Computed values

Fe$_{3}$Sn$_{7}$ (Im$\bar{3}$m, cubic) by r2SCAN => calculated band gap 0.00 eV
K$_{5}$SnAs$_{3}$ (P2$_{1}$/c, monoclinic) by G0W0 with spin-orbit coupling => calculated band gap 1.59 eV
CsLiCd$_{3}$S$_{4}$ (Cm, monoclinic), ISPIN = 1 by r2SCANh => calculated band gap 2.76 eV
elpasolite Rb$_{2}$NaAlF$_{6}$ by HSE06 => calculated band gap 9.46 eV
BaCaMgP$_{2}$ (Cmc2$_{1}$, orthorhombic) by HSE06 => calculated band gap 1.38 eV
Pd4InAs3 (Imm2) by r2SCAN => calculated band gap 0.00 eV
RbLiCd3S4 (Cm) by r2SCANh => calculated band gap 2.70 eV
Pt$_{2}$S$_{3}$ (Pmmn, orthorhombic) by HSE06 => calculated band gap 0.00 eV
RbGe$_{3}$As$_{3}$ (Pnma, orthorhombic) by HSE06 => calculated band gap 1.48 eV
LiScF4 (Pbcn) by r2SCAN => calculated band gap 7.15 eV
Bi$_{3}$O$_{2}$S$_{3}$ (I4/mmm, tetragonal) by r2SCAN+rVV10 => calculated band gap 0.52 eV
BaSnS$_{3}$ (Pnma, orthorhombic) by HSE06+D3 => calculated band gap 1.73 eV
ordered Ge$_{0.5}$Si$_{0.5}$S$_{2}$ (I$\bar{4}$, tetragonal) by HSE06 => calculated band gap 3.58 eV
SrMn$_{2}$F$_{6}$ (Pbcn, orthorhombic) by r2SCAN+U => calculated band gap 4.02 eV
(C$_{4}$H$_{4}$N$_{2}$)(C$_{2}$I$_{2}$) (P$\bar{1}$, triclinic) by HSE06 => calculated band gap 3.38 eV
MnBO$_{3}$ (C2/c, monoclinic) by HSE06 => calculated band gap 2.70 eV
PbZrO$_{4}$ (Cmmm, orthorhombic) by G0W0 with spin-orbit coupling => calculated band gap 2.62 eV
Cu$_{2}$MgGeTe$_{4}$ (I$\bar{4}$2m, tetragonal) by HSE06 => calculated band gap 0.87 eV
LiAsTeO$_{6}$ (P$\bar{3}$1c, trigonal) by HSE06 => calculated band gap 4.70 eV
Rb$_{2}$CdF$_{4}$ (I4/mmm, tetragonal) by r2SCAN => calculated band gap 4.62 eV
K$_{3}$SiTe$_{3}$ (C2/m, monoclinic) by HSE06 => calculated band gap 2.60 eV
NaTcO$_{4}$ (P2$_{1}$/c, monoclinic) by HSE06 => calculated band gap 4.79 eV
Sr$_{3}$B$_{2}$S$_{6}$ (C2/c, monoclinic) by HSE06 => calculated band gap 3.26 eV
PbAl$_{2}$O$_{5}$ (Cmcm, orthorhombic) by r2SCAN => calculated band gap 2.02 eV
half-Heusler LiMgSb by HSE06 => calculated band gap 1.66 eV
HfZr5N6 (P63/mcm) by r2SCAN => calculated band gap 0.00 eV
Ti2GaC MAX phase (P63/mmc) by r2SCAN => calculated band gap 0.00 eV
PtS-type PtO by HSE06 => calculated band gap 1.04 eV; vs experiment: PtO (phase not stated): band gap 1.3 eV (anodic passive film on the metal)
Zn$_{2}$InGaO$_{5}$ (P6$_{3}$/mmc, hexagonal) by HSE06 => calculated band gap 3.06 eV; vs experiment: band gap 3.16 eV (powder, diffuse reflectance)
CaPbAl$_{4}$O$_{8}$ (Imm2, orthorhombic) by HSE06 => calculated band gap 5.25 eV
Rb$_{2}$Ba(CO$_{3}$)$_{2}$ (R$\bar{3}$m, rhombohedral) by HSE06 => calculated band gap 5.35 eV
AgCuS (Cmcm, orthorhombic) by HSE06 => calculated band gap 1.11 eV; vs experiment: AgCuS (room-temperature orthorhombic (beta), Cmc21): band gap 0.9 eV (optical diffuse reflectance)